Calculated properties

r2SCAN+U shifted to the HSE06 gap gives Ba3PaV2O9 (Cm) a zero-frequency electronic refractive index of 2.33, an optical permittivity ε_opt of 5.43, a refractive index at 589 nm of 3.53, a Δn(λ → ∞) of 0.079, a birefringence at a wavelength of 589 nm of 1.088 and a direct-transition absorption onset at α = 1 × 10⁴ cm⁻¹ of 2.10 eV.

r2SCAN meta-GGA predicts that monoclinic Gd5O10Te2Cl3 (C2/m, monoclinic) has a Gd-site μ_spin magnitude (incl. SOC) of 6.82 Bohr magnetons.

r2SCAN meta-GGA gives tetragonal CuPd4Y2As3 (P-4m2, tetragonal) an interband contribution to ε2 at 3 eV of 11 and an interband contribution to ε2 at 5 eV of 6.8.

r2SCAN meta-GGA gives monoclinic ordered Sc2Hf0.5Zr0.5 (C2/c, monoclinic) a magnitude of the Zr quadrupole coupling constant of 29.1 MHz and a highest nuclear quadrupole resonance frequency of zirconium of 8.36 MHz.

r2SCAN meta-GGA predicts that monoclinic K3TeF7 (Cm, monoclinic) has a closest Te–F contact distance of 2.02 Å and a closest K–F contact distance of 2.51 Å.

r2SCAN meta-GGA predicts that orthorhombic Cd3TlO4 (Pmn2_1, orthorhombic) has an interband contribution to ε2 at 3 eV of 3.4 and an interband contribution to ε2 at 5 eV of 2.5.

r2SCAN meta-GGA gives hexagonal Ac3RuO9B (P6_3, hexagonal) a closest B–O contact distance of 1.38 Å, a closest Ru–O contact distance of 1.88 Å and a closest Ac–O contact distance of 2.49 Å.

r2SCAN+rVV10 gives triclinic magnesium indium sulfide (P-1, triclinic) an atomic volume of 23.8 Å^3/atom. In experiments on MgIn2S4 (Fd-3m), the volume is 21.80 Å³/atom (diffraction).

r2SCAN+rVV10 shifted to the HSE06 gap gives CuSeO3 (C2/m) a zero-frequency electronic refractive index of 2.02, an optical permittivity ε_opt of 4.10, a refractive index at 589 nm of 2.11, a Δn(λ → ∞) of 0.332, a birefringence at a wavelength of 589 nm of 0.396 and a constringence of 13.

HSE06 hybrid DFT predicts that Y3RhSn2 (Pnma) has a calculated energy band gap of 0.00 eV.

r2SCAN meta-GGA predicts that tetragonal SnGaIn2 (P4/mmm, tetragonal) has a magnitude of the Ga quadrupole coupling constant of 16.6 MHz, a highest nuclear quadrupole resonance frequency of gallium of 8.30 MHz, an electric field gradient Vzz at Sn of 4.66 ×10²¹ V/m² and an EFG asymmetry parameter η at the Sn site of 0.00.

r2SCAN+rVV10 predicts that monoclinic CuBaCsBr4 (P2_1/m, monoclinic) has a number of electrons in occupied 4p states per Br atom of 5.7 and a centre of gravity of the occupied Br 4p states with respect to the top of the valence band of -3.06 eV.